Computed values

LuMnB2 in Pnma by r2SCAN meta-GGA → mean atomic volume 11.6 Å³ per atom
LiAsO3 in Pnna by r2SCAN+rVV10 → mean atomic volume 8.9 Å³ per atom; vs measured: LiAsO3 (R-3): volume = 9.48 Å³/atom (diffraction)
Pd5Bi in C2/m by r2SCAN meta-GGA → mean atomic volume 16.4 Å³ per atom
Ir3Zn in P6_3/mmc by r2SCAN meta-GGA → mean atomic volume 14.1 Å³ per atom